Calculated properties

With HSE06 hybrid DFT, we obtain for TiMoZn4 in #123 a bulk modulus B_0 of 121 GPa.

With HSE06 hybrid DFT, we obtain for FePbF6 in #225 a calculated bandgap of 0.0 eV.

With DFT-LDA, we obtain for PbBrI in #166 (at a pressure of 1 GPa) (remark: without LO-TO splitting) a highest optical phonon frequency at Γ of 144 1/cm.

With SevenNet-0 (machine-learned potential), we obtain for SnSiC in #164 (+3% axial strain in the [1-100] direction) a minimum optical phonon frequency ω_min at the Γ point (imaginary modes negative) of 54.14 1/cm.

Calculations on delafossite copper(I) aluminate in #166 with PBEsol+U yield a calculated bandgap of 2.2 eV.

With HISS, we obtain for SnB2TiO6 in #148 a calculated direct gap E_g,dir of 3.695 eV.

Calculations on IrSbP in #14 ((001) biaxial strain, ε = +3%) with r2SCAN meta-GGA yield a lattice parameter along the a axis of 6.432 Å, a b lattice parameter of 6.378 Å, a cell length c of 6.223 Å, a calculated density of 9.779 g cm⁻³, a mean nearest-neighbour (NN) spacing of 2.450 Å and a minimum first-shell coordination distance d_min of P of 2.369 Å.

Calculations on Au2SnS3 in #9 with HISS+SOC yield a m_e* of 0.47 m_e.

Calculations on Hf2VCN2 in #8 with DFT (PBEsol) (remark: doubtful) yield a bulk resistivity at room temperature of 187 μΩ cm.

Calculations on Ba2NbSnO6 in #225 with DFT (PBEsol) yield a ΔH_f of -2.6 eV/atom.

Calculations on CaCo2BP in #107 with r2SCAN meta-GGA yield a density of states within about 0.2 eV of the Fermi energy of 0.329 states/eV per atom, an intraband plasma frequency ω_p (isotropic average) of 3.447 eV, a basal-plane Drude plasma energy ħω_p of 3.176 eV, a bare c-axis plasma frequency ω_p,c of 3.933 eV, an orientation-averaged ρλ product of 18.90 10⁻¹⁶ Ω m² and an in-plane ρλ product of 20.15 10⁻¹⁶ Ω m².

Calculations on ZrMoZn4 in #216 (ε_biax = +1% in the (111) plane, all other strains zero) with DFT (PBEsol) yield a minimum optical phonon frequency ω_min at the Γ point (imaginary modes negative) of 95.14 1/cm.

Calculations on Eu2Mg4AgAu in Amm2 with DFT (PBEsol) yield a cell volume per atom of 24 Å³ per atom.

Calculations on RbScIn2I6 in #146 with PET-MAD-S 1.6 (machine-learned potential) (remark: without LO-TO splitting) yield a highest optical phonon frequency at Γ of 183 1/cm.

Calculations on Zn4S3O in P63mc with PET-MAD-S 1.6 (machine-learned potential) yield an orientation-averaged phonon thermal conductivity at 300 K of 22.00 W/m-K, a κ_lat ⊥ c at 300 K of 20.60 W/m-K, a c-axis lattice thermal conductivity at 300 K of 24.78 W/m-K and a Tr(κ_L)/3 at 300 K with zero isotopic mass variance of 23.52 W/m-K.

Calculations on beta-trisilicon tetranitride (+1% axial strain in the [0001] direction) with DFT (PBEsol) yield a minimum optical phonon frequency ω_min at the Γ point (imaginary modes negative) of 171.9 1/cm, an orientation-averaged phonon thermal conductivity at 300 K of 156.1 W/m-K, a κ_lat ⊥ c at 300 K of 106.0 W/m-K, a c-axis lattice thermal conductivity at 300 K of 256.3 W/m-K and a Tr(κ_L)/3 at 300 K with zero isotopic mass variance of 163.0 W/m-K. In the lab, unstrained Si3N4 (P63/m) shows a thermal conductivity of 20 W/(m K) (ceramic, 300 to 1260 K, hot-pressed, mean over range) and a thermal conductivity of 69 W/(m K) (in the basal plane, 300 K). In the lab, unstrained Si3N4 (β, P63/m) shows a thermal conductivity of 180 W/(m K) (along c, individual grain in sintered ceramic, thermoreflectance microscopy).